Formula & Space group & System & Theory & Remark & Result & measured \\
\hline
Hg₃ZnTe₄ & Amm2 & - & WC & - & atomic volume 32 Å^3/atom & - \\
MoNb₂WSe₈ & Pmm2 & - & rVV10 & without LO-TO splitting & highest optical phonon frequency at Γ 300 cm^-1 & - \\
Au7Al3 & C2/m & - & GGA-PBEsol & - & density of electronic states g(E) within roughly 0.2 eV on either side of the Fermi level 0.251 states/eV per atom & - \\
SrSbAsO₆ & P312 & sheared by +1.5% between the [11̄00] and [0001] axes & SevenNet-l3i5 (machine-learned potential) & - & E_strained − E_unstrained 0.370 meV per atom; shear stress σ_s 0.564 GPa & - \\
Cu₃AsS₄ & P4̄3m & -2% isotropic strain within the (111) plane & r²SCAN & - & atomic volume 18 Å^3/atom & unstrained Cu3AsS4 (Pmn21): volume 18.46 Å³/atom (diffraction) \\
LaY₃Hf₄O₁₄ & R3̄m & -1.5% isotropic strain within the (0001) plane & r²SCAN & doubtful: two programs disagree under PBEsol & E_strained − E_unstrained 7.194 meV per atom & - \\
La₂In₂Ge₂O & I4/mmm & cell parameters taken from La₂Y₂Ge₂O & HSE & - & theoretical E_g 0.0 eV & - \\
HfZrTaSe6 & Cm & - & v2-sregTM & - & density of electronic states g(E) within roughly 0.2 eV on either side of the Fermi level 0.340 states/eV per atom & - \\
Be4FeSn & F-43m & - & PET-OMat-S (machine-learned potential) & - & ΔH_f 0.0 eV per atom & - \\
MnCo₂Al & Fm3̄m & -0.8% isotropic strain within the (110) plane & PBEsol+DMFT & - & maximum long-time d-shell magnetic moment in the paramagnetic phase 3.147 μB; largest equal-time local magnetic moment of any d shell 3.389 μB & - \\
MoCo₄Pt & F4̄3m & (001)-plane biaxial strain: +3%, cell clamped out of plane & LDA & - & density of electronic states g(E) within roughly 0.2 eV on either side of the Fermi level 1.619 states/eV per atom; DOS spin polarization near E_F -56.88 %; maximum site-projected spin moment 0.782 μB & - \\
LuBiAl₂O₆ & P4/mmm & - & rSCAN & doubtful: it includes the strain energy of another functional's geometry & ΔH_f -2.9 eV per atom & - \\
Y5AsSe4 & Immm & on the lattice of Sc5AsSe4 & GGA-PBEsol & - & theoretical E_g 0.0 eV & - \\
PtZr2S3Se3 & R3 & - & EV93 & - & average electronic part of the relative permittivity 11.43; photon energy at which the absorption coefficient reaches 10 μm⁻¹ 1.379 eV; reflectance at 589 nm 39.87 %; index of refraction at 589 nm 3.727; imaginary part of the refractive index at 589 nm 1.565; index of refraction at 193 nm 1.786 & - \\
Sn₆BiAs & R3m & - & GGA-PBEsol & - & atomic volume 27 Å^3/atom & - \\
GeSiC & Ima2 & at 4.5 GPa & HSE & - & atomic volume 13 Å^3/atom & - \\
SnMoS₄ & - & two-dimensional (2D) nanosheet & r²SCAN & - & CBM depth below vacuum 5.9 eV & - \\
Sr₂MnBr₆ & R3̄ & cell parameters taken from Ca₂MnBr₆ & HLE17 & - & total magnetic moment per atom 0.6 μ_B/atom & - \\
Ag₂SnSiTe₄ & P1 & - & HSE & - & theoretical E_g^dir 0.737 eV & - \\
MgZr2N & C2/m & - & HSE & - & theoretical E_g 0.0 eV & - \\
LiMgFeO₃ & Imm2 & ε = +1.5% along [001], all other strain components zero & GGA-PBEsol & doubtful: it relaxed to a cell whose proportions differ from the given one's by over 8% & theoretical E_g 0.5 eV & - \\
TiTe₂ (titanium(IV) telluride) & - & two-dimensional (2D) nanosheet & PET-OMat-S (machine-learned potential) & without LO-TO splitting & highest optical phonon frequency at Γ 254 cm^-1 & - \\
BeAs₂ & C2/c & under 8 GPa pressure & revTPSS & doubtful & CBM effective mass 0.36 m_e & - \\
LaNiAs₂ & P4/nmm & -1% isotropic strain within the (001) plane & optB88-vdW & - & density of electronic states g(E) within roughly 0.2 eV on either side of the Fermi level 0.710 states/eV per atom & - \\